Calculated properties

With optB86b-vdW, we obtain for cubic ScCo2 in Fd-3m (on the lattice of UCo2) a calculated band gap of 0.00 eV. As measured, unstrained ScCo2 (MgCu2 type, Fd-3m) has a band gap of 0 eV (a metal, no gap).
Calculations on Zr3S3Se2Te in P3m1 with r²SCAN+D3(BJ) yield a density of states within about 0.2 eV of the Fermi level of 0.187 states/eV per atom.
Calculations on tetragonal CsRbPtH4 in I-4m2 with r²SCAN+rVV10 yield a calculated band gap of 2.73 eV.
With PBEsol, we obtain for D03 trimanganese silicide (-0.5% uniaxial strain along [111]) (remark: doubtful) a volume of 10.7 Å³ per atom. Experimentally, unstrained Mn3Si (Fm-3m) has a volume of 11.71 Å³/atom (diffraction).
Calculations on tetragonal VPd6In in P4/mmm (at 2.5 GPa) with rVV10 yield a density of states within about 0.2 eV of the Fermi level of 0.595 states/eV per atom, a spin polarisation near the Fermi level of 45.19 % and a largest spin moment on one atom of 0.631 μB.
With PBEsol, we obtain for monoclinic Y2Ag6Al in C2/m a formation energy of -0.25 eV per atom.
With PBEsol, we obtain for tetragonal Fe6CoSi in P4/mmm (+1% biaxial strain in the (110) plane) a net magnetic moment of 1.77 μB per atom.
Calculations on ZrSn2Te6 in P-3m1 with r²SCAN+rVV10 yield a density of states within about 0.2 eV of the Fermi level of 0.279 states/eV per atom.
With HSE06, we obtain for monoclinic ordered Mg0.5Zn0.25Cd0.25O in C2/m an onset of strong absorption (10 per μm) of 4.558 eV, a reflectance at 589 nm of 9.711 %, a refractive index at 589 nm of 1.905, an extinction coefficient at 589 nm of 0.000, a refractive index at 193 nm of 2.129 and an extinction coefficient at 193 nm of 0.447.
Calculations on M-carbon (C) with LDA (remark: without LO-TO splitting) yield a highest zone-center phonon frequency of 1416 cm⁻¹. As measured, C (diamond, Fd-3m) has a highest zone-centre phonon of 1332.3 cm⁻¹ (triply degenerate, only first-order mode, Raman).
Calculations on tetragonal CuAlTe2 (copper aluminum ditelluride) in I-42d (-0.75% uniaxial strain along [001]) with HSE06 yield a lattice constant a of 6.089 Å, a lattice constant c of 11.92 Å, a density of 5.198 g/cm³, a mean distance to the nearest neighbour of 2.611 Å, a shortest distance from Cu to its first shell of neighbours of 2.605 Å and a longest distance from Cu to its first shell of neighbours of 2.605 Å. As measured, unstrained CuAlTe2 (I-42d) has a = 5.96, c = 11.78 Å (experimental value quoted from Hahn et al.). As measured, unstrained CuAlTe2 (chalcopyrite, I-42d) has a density of 5.5 g/cm³.
Calculations on monoclinic MgP2O6 (magnesium metaphosphate) in C2/m with r²SCAN yield a volume of 11.3 Å³ per atom.
With LDA, we obtain for trigonal V3S2Te4 in P3m1 (spins ferromagnetic) a net magnetic moment of 0.19 μB per atom.
Calculations on cubic VCrMnGe in F-43m with PBEsol+DMFT yield a largest lasting moment of a d shell in the paramagnet of 0.726 μB, a largest instantaneous moment of a d shell of 2.085 μB and a mass enhancement of the quasiparticles of 1.718.
With OFR2, we obtain for monoclinic TaRh2 in C2/m a density of states within about 0.2 eV of the Fermi level of 0.639 states/eV per atom.
With mBEEF, we obtain for Bi3SbSeTe5 in R3m (+3% biaxial strain in the (0001) plane) a calculated smallest direct gap of 0.345 eV.
Calculations on trigonal Hf4NbSe5Te5 in P3m1 with r²SCAN-L yield a density of states within about 0.4 eV of the Fermi level of 0.303 states/eV per atom.
With GAM, we obtain for Co3Rh5 in P4/mmm (remark: doubtful) a volume of 13.5 Å³ per atom.
Calculations on orthorhombic Co2Au5Si in Pbam with PET-OMat-S (machine-learned potential) (remark: without LO-TO splitting) yield a highest zone-center phonon frequency of 395 cm⁻¹.
Calculations on LuZnSn2 in P4/nmm with r²SCAN yield a calculated band gap of 0.00 eV.
With MACE-MPA-0 (machine-learned potential), we obtain for VCrGaC in P3m1 (P3m1 order with 33% unlike pairs) a shear modulus (Hill average) of 89.76 GPa, a Young's modulus (Hill average) of 231.8 GPa, a highest zone-centre vibration of the computed cell of 575.6 cm⁻¹, an energy relative to the P63mc order of -3.389 meV/atom, a Poisson's ratio (Hill average) of 0.291 and a longitudinal speed of sound in a polycrystal of 6.816 km/s.
Calculations on tetragonal Ni6CuAgGa4 in I4/mmm with PBEsol yield a density of states within about 0.4 eV of the Fermi level of 0.506 states/eV per atom, a shear modulus (Hill average) of 41.87 GPa, a Young's modulus (Hill average) of 116.3 GPa, an elastic constant C11 of 274.5 GPa, an elastic constant C12 of 78.74 GPa and an elastic constant C13 of 170.1 GPa.
Calculations on trigonal ScTi3Bi2P2 in P3m1 with r²SCAN yield a volume of 19.7 Å³ per atom.
Calculations on triclinic C20Cl14N4 in P-1 (at 3 GPa) with r²SCAN+D3(BJ)-ATM yield a hole mass (harmonic mean over directions) of 3.403 m_e.
Calculations on fluorite-type americium dioxide (+2.25% biaxial strain in the (001) plane) with HSE06 yield a volume of 13.2 Å³ per atom. Experiment gives unstrained AmO2 (Fm-3m) a volume of 12.95 Å³/atom (diffraction).
With HSE06+D3, we obtain for rhombohedral Cu2TeI6 in R-3 a bulk modulus of 8 GPa.
Calculations on Pt2Sn3 in P21/m with PBEsol yield a formation energy of -0.46 eV per atom.
Calculations on orthorhombic PbGaBO4 in Pnma with B3LYP yield a calculated band gap of 4.75 eV.
Calculations on monoclinic Li2CuSbS4 in Pc (+2% biaxial strain in the (001) plane, other dimensions held) with HSE06 yield a calculated smallest direct gap of 2.056 eV and a median energy of the optical transitions of 6.541 eV.
Calculations on orthorhombic NiCu3Ru5 in Imm2 with PBEsol yield a volume of 12.4 Å³ per atom.
Calculations on NbNO5 in P4/nmm with PBEsol yield a lowest optical phonon at the zone centre (negative if imaginary) of -94.29 cm⁻¹, a mean electronic relative permittivity of 5.641, a long-wavelength refractive index (mean over directions) of 2.375 and a birefringence (extraordinary less ordinary index) of 0.149.
With PET-OMat-S (machine-learned potential), we obtain for TiPtSi in P-62m a formation energy of -0.95 eV per atom.